Calculated properties

Compound & Space group & Case & Functional & Remark & Result \\
\hline
MnFe$_{6}$Ga$_{6}$ & Immm & - & r²SCAN & - & E$_{form}$ -0.15 eV per atom \\
BiIn7Sb24S48 & Cm & - & HSE06+D3 & - & theoretical energy band gap 1.86 eV \\
LaAs$_{5}$ & P2$_{1}$/m & - & r²SCAN & - & volume per atom 25.0 Å3/atom \\
Li$_{8}$AgTa$_{7}$O$_{24}$ & P1 & - & r²SCAN & the magnetic order is undecided & magnetic moment 0.05 μ_B/atom \\
HfZr$_{4}$C$_{5}$ & I4/mmm & pH: 7 & a Pourbaix diagram (r2SCAN, with tabulated energies of ions and oxides) & - & Gibbs free energy relative to the stable Pourbaix phases at 1.23 V and pH 7 6.64 eV per atom; dissolved plus gaseous atom fraction on an O- and H-free basis (pH = 7, E = 1.23 V) 50 %; PBR based on oxygen-containing solid products (pH 7, 1.23 V) 1.4 \\
EuLu$_{2}$O$_{4}$ & Pnma & - & HSE06 & - & theoretical energy band gap 2.06 eV \\
Fe$_{3}$Al$_{2}$ & Fdd2 & - & r²SCAN & - & E$_{form}$ -0.15 eV per atom \\
SrPb$_{3}$S$_{4}$ & R$\bar{3}$m & neutral sulfur vacancy, S-rich regime & r2SCAN+rVV10 & - & formation energy E$_{f}$ 2.62 eV \\